Calculated properties

Calculations on Mg4SSeTe2 (P3m1, no. 156) with DFT-PBEsol yield a harmonic average of the effective mass of holes over crystal directions of 0.495 m0, an arithmetic mean of the Voigt and Reuss shear moduli of 12.94 GPa, an aggregate Young's modulus Y (VRH) of 35.20 GPa, an elastic tensor component C11 of 61.29 GPa and an elastic tensor component C12 of 34.37 GPa. With DFT-PBEsol, we obtain for Al6Cu2Pt3Rh (I4mm, no. 107) (-2% biaxial strain in the (001) plane) an atomic volume of 14 Å³ per atom. With DFT-PBEsol, we obtain for Ca4Sn2SeS7 (Pm) an atomic volume of 23 Å³ per atom. Calculations on ordered Si0.5Ge0.3Sn0.2 (R3m, no. 160) with GFN1-xTB (tight binding) yield an atomic volume of 25 Å³ per atom. Calculations on Cu3AsSe4 (I-42m) (+4.5% shear strain between [110] and [001]) with r²SCAN+D4 yield a mean density of states in a window of roughly ±0.2 eV centred on E_F of 0.256 states/eV per atom, a total energy per atom referenced to zero strain of 4.924 meV/atom and a shear stress σ_s of 1.647 GPa. With hybrid DFT (HSE06), we obtain for CdSeTeZn (P3m1, no. 156) (-4.5% biaxial strain in the (0001) plane) a theoretical band-gap energy of 0.8 eV. Calculations on AgLaSi (I-4m2, no. 119) with DFT-PBEsol yield a bulk resistivity at room temperature of 102 μΩ-cm. Calculations on La2CuO4 (Cmce) with MACE-MPA-0 (machine-learned potential) (remark: without LO-TO splitting) yield a highest phonon wavenumber at q = 0 (without LO–TO splitting) of 593 cm-1. In the lab, it shows a highest zone-centre phonon of 684 cm⁻¹ (10 K, infrared reflectance with Kramers-Kronig analysis). With DFT (r2SCAN), we obtain for Zr3PdPt2Zn3In3 (Imm2) (at 20 GPa) (remark: without LO-TO splitting) a highest phonon wavenumber at q = 0 (without LO–TO splitting) of 251 cm-1. With r²SCAN+rVV10, we obtain for Ga2SnPbSe2 (Cm) (on the lattice of Ga2SnGeSe2) (remark: without LO-TO splitting) a highest phonon wavenumber at q = 0 (without LO–TO splitting) of 251 cm-1. Calculations on Al3B2InSb6 (P3m1, no. 156) with hybrid DFT (HSE06) yield a theoretical band-gap energy of 0.0 eV. Calculations on ordered Sc2Se1.75S1.25 (C2, no. 5) with DFT-PBEsol yield a ΔE_f of -1.8 eV per atom. With DFT (r2SCAN), we obtain for AsGe2Mg2P3 (C2, no. 5) a harmonic average of the effective mass of holes over crystal directions of 0.284 m0 and a maximum zone-centre vibrational frequency of the computational cell of 382.9 cm-1. With DFT (r2SCAN), we obtain for Cu2ZnTiS4 (I-42m) a theoretical smallest direct gap of 0.985 eV. Calculations on chalcopyrite zinc silicon arsenide with WC yield an atomic volume of 22 Å³ per atom. With GLLB-SC, we obtain for rock-salt MgSe (Fm-3m) (-2.25% uniaxial strain along [111]) a theoretical band-gap energy of 3.7 eV. Experimentally, unstrained MgSe (zincblende, F-43m) has a band gap of 4.0 eV. Calculations on RuRh2Pt (I-4m2) (+0.5% uniaxial strain along [001]) with PET-OMat-S (machine-learned potential) yield a total energy per atom referenced to zero strain of 0.317 meV/atom and a uniaxial tensile stress (negative in compression) of 1.377 GPa. With rigid-ion Morse (force field), we obtain for Ca4O10Zr3 (I4/mmm, no. 139) (remark: without LO-TO splitting) a highest phonon wavenumber at q = 0 (without LO–TO splitting) of 940 cm-1. With DFT-PBEsol, we obtain for BN4SbSi (R3, no. 146) an atomic volume of 15 Å³ per atom. Calculations on GaInY6Zn4 (C2/m, no. 12) with DFT-PBEsol (remark: without LO-TO splitting) yield a highest phonon wavenumber at q = 0 (without LO–TO splitting) of 180 cm-1. With vdW-DF3-opt1, we obtain for Cu3Au-type Ir3Ti a mean density of states in a window of roughly ±0.2 eV centred on E_F of 0.702 states/eV per atom and an average Fermi velocity of 4.835 10⁵ m/s. With TASK, we obtain for Cl4O2Rb2Ru (I4/mmm, no. 139) a harmonic average of the effective mass of holes over crystal directions of 3.285 m0. With PBE0, we obtain for BCuSSe (Cc, no. 9) a theoretical smallest direct gap of 3.062 eV. Calculations on barium pyrophosphate (C2/m, no. 12) with r²SCAN+D3(BJ) yield an atomic volume of 16 Å³ per atom. Measurements on Ba2P2O7 (Pnma) find a volume of 16.33 Å³/atom (298 K, diffraction).